DFT results

formula & space group & system & theory & remark & result & expt. \\
\hline
hexagonal close-packed yttrium & - & - & GGA-PBEsol & - & density of states within about 0.2 eV of the Fermi level 1.942 states/eV per atom; mean Fermi velocity 2.783 10⁵ m/s; shear modulus (Hill average) 27.15 GPa; Young's modulus (Hill average) 67.14 GPa; elastic constant C11 76.98 GPa; elastic constant C12 24.39 GPa & shear modulus 25.5 GPa (α), Young's modulus 63.5 GPa (hexagonal), C11 77.9 GPa (295 K, measured values compiled by Hearmon), C12 29.2 GPa (α, single crystal) \\
TiHf$_2$C$_2$N & P3m1 & - & GGA-PBEsol & without LO-TO splitting & highest zone-center phonon frequency 668 cm-1 & - \\
rocksalt lanthanum monotelluride & Fm-3m & (111)-plane biaxial strain: -4.5% & MACE-MPA-0 (machine-learned potential) & - & lowest optical phonon at the zone centre (negative if imaginary) 134.5 cm⁻¹ & - \\
Ga$_2$Nb & P6/mmm & - & GGA-PBEsol & - & bulk modulus 144 GPa & - \\
Pt$_2$Mo$_5$W & P-4m2 & - & PET-OMat-S (machine-learned potential) & - & bulk modulus 252 GPa & - \\
CsCl-type MgPd & - & - & EAM (force field) & - & volume 18.0 Å³/atom & volume 15.78 Å³/atom (diffraction) \\
CaPd & Pm-3m & on the lattice of CaCd & GGA-PBE & - & elastic constant C44 8.50 GPa; Drude plasma energy (mean over directions) 4.315 eV; resistivity times mean free path, ρλ (mean over directions) 19.03 10⁻¹⁶ Ω m²; Poisson's ratio (Hill average) 0.210; longitudinal speed of sound in a polycrystal 2.631 km/s; transverse speed of sound in a polycrystal 1.594 km/s & - \\
anatase (titanium dioxide) & - & - & GGA-PBEsol & - & hole mass (harmonic mean over directions) 1.401 m_e & hole mass 0.8 m_e (anatase, 298 K) \\
rock-salt SrO & Fm-3m & - & r²SCAN+D3(BJ) & - & theoretical smallest direct gap 3.833 eV & smallest direct gap 5.79 eV (NaCl type, single crystal, 2 K, direct gap at X point) \\
body-centered cubic vanadium & - & (001)-plane biaxial strain: +1% & GGA-PBEsol & - & resistivity from phonons at 300 K (in the basal plane) 25.11 μΩ cm; resistivity from phonons at 300 K (along c) 24.45 μΩ cm; electrons' mean free path at 300 K 1.566 nm & unstrained V (Im-3m): resistivity 19 μΩ cm (273 K); unstrained V (bcc, Im-3m): resistivity 20 μΩ cm (298 K) \\
SnGe$_4$Pb & I-4m2 & - & r²SCAN & - & density of states within about 0.2 eV of the Fermi level 0.092 states/eV per atom & - \\
NaInS2 & R-3m & - & GGA-PBEsol & without LO-TO splitting & highest zone-center phonon frequency 284 cm-1 & NaInS2 (rhombohedral layered, R-3m): highest zone-centre phonon 293 cm⁻¹ (film, 300 K, Raman) \\
Ti$_2$HfN$_3$ & I4/mmm & - & GGA-PBEsol & - & formation energy -1.94 eV/atom & - \\
C & Fd-3m & at 8 GPa & GGA-PBEsol & - & lattice constant a 3.533 Å; density 3.617 g/cm³; mean distance to the nearest neighbour 1.530 Å; shortest distance from C to its first shell of neighbours 1.530 Å; longest distance from C to its first shell of neighbours 1.530 Å; change in volume -1.709 % & C (diamond, Fd-3m) at ambient pressure: a = 3.567 Å (298 K, natural specimen, X-ray diffraction), density 3.5 g/cm³ (CVD) \\
lead fluoride & Fm-3m & at a pressure of 15 GPa & GGA-PBEsol & without LO-TO splitting & highest zone-center phonon frequency 315 cm-1 & PbF2 (Fm-3m) at ambient pressure: highest zone-centre phonon 257 cm⁻¹ (300 K, Raman scattering) \\
alpha-tin & Fd-3m & (110)-plane biaxial strain: +1.5% & PW91 & - & volume 37.6 Å³/atom & unstrained Sn (Fd-3m): volume 34.19 Å³/atom (diffraction) \\